DFT results

Formula & Symmetry & experiment & Theory & V/N [A^3/atom] \\
\hline
CaCu2O4 & I41/amd & - & DFT (r2SCAN) & 13.1 \\
TiV2Cl6 & C2/m & - & r2SCAN+U+rVV10 & 22.0 \\
tetragonal LaPt3Sb & I4mm, tetragonal & - & DFT (r2SCAN) & 21.0 \\
orthorhombic CaGa2Se4 & Fddd, orthorhombic & volume 25.00 Å³/atom (diffraction) & DFT (r2SCAN) & 25.5 \\
orthorhombic Rb2Pt(CN)4 & Imma, orthorhombic & volume 21.08 Å³/atom (diffraction) & DFT (r2SCAN) & 21.1 \\
triclinic Ag4Au2In3 & P-1, triclinic & - & DFT (r2SCAN) & 18.9 \\
tetragonal Fe4Ir & I4/m, tetragonal & - & DFT (r2SCAN) & 12.4 \\
monoclinic Y6GaSe5 & C2/m, monoclinic & - & DFT (r2SCAN) & 24.4 \\
cubic Fr2NaFeF6 & Fm-3m, cubic & - & r2SCAN+U & 17.4 \\
TaSiTe & P4/nmm & - & r2SCAN+rVV10 & 21.0 \\
orthorhombic YbPtGe2 & Immm, orthorhombic & - & DFT (r2SCAN) & 19.3 \\
triclinic C20H22Br2I2N8O4S2 & P-1, triclinic & - & r2SCAN+rVV10 & 11.4 \\